Computed values

r²SCAN run on Ni2PtAl3 in P3m1, -1% biaxial strain in the (10-10) plane finished: volume = 13.3 Å³/atom
r²SCAN run on Ag₂SnBiTe₄ in Imma, orthorhombic, Imma atomic arrangement with 46% mixed pairs finished: volume = 28.7 Å³/atom
PET-OMat-S (machine-learned potential) run on Hg2GeSiAs4 in Fmm2 finished: volume = 26.1 Å³/atom
r²SCAN run on KGaSiS₄ in C2, monoclinic finished: volume = 25.7 Å³/atom
Stillinger-Weber (force field) run on Hg3TeSe2 in Cmc21 finished: volume = 29.9 Å³/atom
SevenNet-l3i5 (machine-learned potential) run on FeCo₃Ge in Cmcm, orthorhombic, 4 GPa finished: volume = 11.3 Å³/atom
r²SCAN run on Ca₂Rh₃Pt in R3̄m, rhombohedral finished: volume = 17.9 Å³/atom
GGA-PBEsol run on Zr₂InN in P6₃/mmc, hexagonal, -0.8% (0001) biaxial strain finished: volume = 16.9 Å³/atom
MACE-MPA-0 (machine-learned potential) run on Sr₂AgHgBi₂ in P3m1, trigonal, -1.5% (0001) biaxial strain finished: volume = 32.0 Å³/atom
HSE run on Pt₂Al₃ in P3̄m1, trigonal, +2.4% uniaxial strain parallel to [0001] finished: volume = 16.1 Å³/atom
r²SCAN run on Mg₂SbN₃ in C2/c, monoclinic finished: volume = 12.7 Å³/atom
r²SCAN run on AlLuO₃ in R3̄c, rhombohedral finished: volume = 12.8 Å³/atom
r²SCAN run on IrRu₇ in Fm3̄m, cubic finished: volume = 13.7 Å³/atom
HSE06+D3(BJ) run on ZrTaReMoS₈ in Pmm2, orthorhombic finished: volume = 17.9 Å³/atom
r2SCAN+rVV10 run on C32H34N2O2S2 in P-1, at 1.5 GPa finished: volume = 8.1 Å³/atom [measured: C32H34N2O2S2 (P-1) at ambient pressure: volume = 9.44 Å³/atom (173 K, diffraction)]
rev-vdW-DF2 run on hafnium zirconate (HfZrO₄) in P4̄m2, tetragonal, +1.2% (001) biaxial strain finished: volume = 11.4 Å³/atom
BEEF-vdW run on Mg₈Pt₄Pd₂ZnCu in P2/m, monoclinic finished: volume = 16.5 Å³/atom
GGA-PBEsol run on Al₂B₄PAs₅ in Cm, monoclinic finished: volume = 16.0 Å³/atom
HSE run on K₂NaTa₃O₉ in P3̄m1, trigonal, -2.4% (0001) biaxial strain finished: volume = 12.2 Å³/atom
GGA-PBEsol run on Cd₂Mn₂SSe₃ in P1, triclinic, +1.2% uniaxial strain parallel to [001] finished: volume = 24.9 Å³/atom
GGA-PBEsol run on NbS in P-6m2, +2% biaxial strain in the (10-10) plane finished: volume = 15.5 Å³/atom [measured: unstrained NbS (P-6m2): volume = 15.55 Å³/atom (diffraction)]
HSE run on MgSn₂Bi₂ in R3̄m, rhombohedral finished: volume = 29.9 Å³/atom
r2SCAN+D3(BJ) run on HfH₄ in C2/c, monoclinic, 2 GPa finished: volume = 6.3 Å³/atom
r²SCAN run on VWMoPd in I4mm, tetragonal finished: volume = 14.9 Å³/atom
HSE run on lithium niobite (LiNbO₂) in P6₃/mmc, hexagonal finished: volume = 9.4 Å³/atom [measured: volume = 9.66 Å³/atom (diffraction)]
GFN1-xTB (tight binding) run on NbSeS in P-3m1, P-3m1 order with 25% unlike pairs finished: volume = 16.3 Å³/atom
GGA-PBEsol run on Pb₃SSe₂ in C2/c, monoclinic finished: volume = 27.4 Å³/atom
MEAM (force field) run on Cr₆FeCo₅ in Immm, orthorhombic finished: volume = 11.2 Å³/atom
PET-OMat-S (machine-learned potential) run on HfTa₂NbC₃ in R3m, rhombohedral finished: volume = 12.9 Å³/atom
HSE run on Y₄Au₄SiGe₃ in Cm, monoclinic, -2.4% (010) biaxial strain finished: volume = 20.0 Å³/atom
HSE06+D3 run on YClAt₂ in R3m, rhombohedral finished: volume = 36.7 Å³/atom
GGA-PBEsol run on Na₂InH₅ in P4/mmm, tetragonal finished: volume = 14.5 Å³/atom